CuSe₂O₅ [#15]
functional: r2SCAN+rVV10
calculated band gap: 1.81 eV

silver magnesium fluoride (Ag₃Mg₂F₇) [#139]
functional: hybrid DFT (HSE06)
calculated band gap: 3.60 eV

cubic perovskite GdAlO₃
functional: DFT (r2SCAN)
calculated band gap: 3.38 eV
experiment: GdAlO3 (Pnma): optical gap 7.08 eV (host exciton energy)

mercury platinum fluoride (Hg₂PtF₆) [#148]
functional: hybrid DFT (HSE06)
calculated band gap: 3.25 eV

hafnium zirconium oxide (Hf₂ZrO₆) [#31]
functional: hybrid DFT (HSE06)
calculated band gap: 5.19 eV

rubidium silver aluminum sulfide (RbAgAl₂S₄) [#82]
functional: hybrid DFT (HSE06)
calculated band gap: 2.98 eV

YAlTeO₆ [#149]
functional: an optimally tuned hybrid with spin-orbit coupling
calculated band gap: 6.85 eV

silver ruthenium tantalum oxide (Ag₂RuTaO₆) [#15]
functional: DFT (r2SCAN)
calculated band gap: 1.01 eV